DFT-PBEsol predicts that barium zirconium titanium oxide (Ba2ZrTiO6) (P4/mmm) (under an applied pressure of 2 GPa) (remark: doubtful) has a direction-averaged hole mass m_h (harmonic mean) of 1.209 mₑ. PET-OMAD-S (machine-learned potential) predicts that fcc Ti has an atomic volume of 17 Å^3/atom. In the lab, Ti (P63/mmc) shows a volume of 17.66 Å³/atom (diffraction). MACE-MPA-0 (machine-learned potential) predicts that intermetallic Zn2Al5 (C2/m) has a G_H of 19.06 GPa, a polycrystalline Young's modulus (Hill) of 52.71 GPa, a Poisson's ratio (Hill) of 0.382, a longitudinal acoustic velocity (polycrystalline average) of 5.077 km/s, a polycrystalline shear wave velocity of 2.216 km/s and a θ_D from the mean sound velocity of 294.2 K. DFT-PBEsol gives intermetallic MnCoPtNi (Imma) (-2% (001) biaxial strain) a largest Pt–ligand distance in the first coordination shell of 2.594 Å and an out-of-plane strain normal to (001) of 1.145 %. DFT-PBEsol predicts that In5Sb4Bi (R3m) (+1.5% uniaxial strain along [0001]) has a mean transverse strain ε_trans of -0.358 %. DFT-PBE predicts that CePdBi (F-43m) has a calculated energy gap of 0.0 eV. PET-OMat-S (machine-learned potential) predicts that L11 CuPt (+2% axial strain along [0001] at fixed cross-section) has an E_strained − E_unstrained of 4.810 meV/atom and a uniaxial stress σ (positive in tension) of 5.450 GPa. MACE-MPA-0 (machine-learned potential) predicts that tungsten chromium oxide (WCr3O8) (Cmmm) (-1.6% (001) biaxial strain) has an E_strained − E_unstrained of 5.571 meV/atom and a ⟨σ_∥⟩ (tension positive) of -5.342 GPa. revTPSS gives iron selenide (FeSe2) (P63/mmc) (remark: doubtful: it includes the strain energy of another functional's geometry) a structural energy difference relative to the Pnnm form of 163.5 meV/atom. DFT-PBE gives tantalum niobium phosphide (TaNb3P4) (R-3m) (remark: doubtful: it includes the strain energy of another functional's geometry) a ΔH_f of -0.6 eV/atom. optB88-vdW gives silver gold sulfide (AgAu3S2) (C2/m) (cell parameters taken from KAu3S2) a calculated E_g (direct) of 0.516 eV. GW (G0W0 from LDA) predicts that cubic GeTiO3 (remark: doubtful: the step to a band edge, which was taken from another method's bands, may not hold here) has a calculated energy gap of 3.2 eV. PET-OMAD-S (machine-learned potential) gives rock-salt TiN (+0.75% (001) biaxial strain) a softest optical mode frequency at q = 0 (negative if unstable) of 512.2 1/cm. DFT-r2SCAN predicts that silver cobalt aluminum fluoride (AgCoAlF6) (P321) has a total magnetic moment per atom of 0.3 μB per atom. MACE-MPA-0 (machine-learned potential) predicts that Zr2PtNiSn2 (R3m) has an atomic volume of 21 Å^3/atom. DFT-PBEsol predicts that Ag2HgGe (F-43m) has a ΔH_f of 0.2 eV/atom.